Calculated properties

- scandium nitride, (001)-cut slab, thickness: approx. 11 Å: LAK CBM depth below vacuum 3.24 eV
- P-gold(I) bromide, two-dimensional crystal, 5 ML: PBE+D3(BJ) calculated band gap 1.55 eV
- C3 Ge1 Si3 Sn1 (R3m, #160), (112̄0)-oriented surface, 8.4 Å thick: PBEsol E_vac − E_VBM 4.52 eV
- Bi2 Nb1 Se8 Ta1, two-dimensional crystal: HSE06 (remark: doubtful: it includes the strain energy of another functional's geometry) mixing enthalpy ΔH_mix with respect to BiTaSe₄ and BiNbSe₄ in the same 2D structure -0.535 meV per atom
- Al1 In2 N1 P2 (Pm, #6): r2SCAN volume 19.8 Å³ per atom
- Fe4 Gd1 Sc1 (F4̄3m, #216), neutral Gd-site vacancy (V_Gd), cell size N_atoms = 24: PBEsol (remark: not the ground state) electronic DOS in a window of about ±0.4 eV centered on the Fermi energy 1.128 states/eV per atom, spin polarisation of the electronic states near the Fermi level -22.74 %, total spin moment per cell 44.27 μB, largest single-site spin moment (m_max) 6.642 μB
- ZrSn2S3Se3 (P3m1): PBE+D3(BJ) (remark: doubtful: the gap is so narrow that the bands may be crossed or inverted) calculated band gap 0.13 eV
- CoAs2 (P21/c), (010) surface, 11.6 Å film: r²SCAN+rVV10 E_vac − E_VBM 5.17 eV
- Ga3 In1 P2 Sb2 (Fmm2, #42): PBEsol ΔHf -0.16 eV/atom
- NaGa4 (I4/mmm): PET-OMAD-S (machine-learned potential) ΔHf -0.14 eV/atom
- Ge3 Pb1 (P3m1, #156), (112̄0)-oriented surface, 4.2 Å thick: r2SCAN CBM depth below vacuum 4.32 eV
- Ga2 In1 N4 Sc1 (P3m1, #156): PBEsol calculated band gap 1.12 eV
- PdF2-type magnesium fluoride, O-for-F substitution (O_F), 1 out of 16: HSE06@PBE calculated highest occupied to lowest unoccupied eigenvalue gap 4.320 eV, total spin moment per cell 1 μB, largest single-site spin moment (m_max) 0.502 μB
- Br2 Cd3 Cl2 F2 (Fmmm, #69): PBE+D3 electron effective mass m* 0.30 mₑ
- Zr2Ge2PCl (P4mm), neutral Cl-on-Ge antisite, 24-atom cell, from the pure elements: RPBE (remark: doubtful: it includes the strain energy of another functional's geometry) ΔEf 1.45 eV
- H4 Mg3 O5 (P3̄m1, #164): r²SCAN+rVV10 calculated maximum gap around the Fermi energy 4.845 eV, calculated highest occupied to lowest unoccupied eigenvalue gap 4.845 eV
- CuPt-ordered Ga2AsSb (R3m), (11-20) surface, 4.2 Å film: PBEsol CBM depth below vacuum 3.83 eV
- Ge1 N4 Si2 (R3m, #160), C-for-N substitution (C_N) (site 3 of 4), 1 out of 16: PBE+D3 (remark: doubtful: it includes the strain energy of another functional's geometry) energy of substitution 3.60 eV
- rosiaite-type calcium metaantimonate, (112̄0)-oriented surface, 5.3 Å thick: r2SCAN E_vac − E_VBM 7.63 eV
- B2 Nb1 Sc1 (Pmc2₁, #26), neutral Sc-site vacancy (V_Sc), 32-atom supercell, elemental reference states: PBE ΔEf 4.46 eV
- Hf2NiCu (Amm2), (010) surface, 6.4 Å film: PBEsol calculated band gap 0.00 eV
- hexagonal cadmium telluride, (101̄0)-oriented surface, 12.1 Å thick: r2SCAN calculated lowest direct band-gap energy E_dir 1.674 eV [experimental value: CdTe (P63mc): band gap = 1.47 eV (film, UV-Vis absorption)]
- Nb1 O8 Ti2 W1 (Cm, #8), neutral O-site vacancy (V_O) (site 8 of 8), cell size N_atoms = 36: r2SCAN electronic DOS in a window of about ±0.4 eV centered on the Fermi energy 0.244 states/eV per atom
- Al8 La1 Y3 (P4̄m2, #115): PBE a 5.616 Å, c-axis lattice parameter 7.954 Å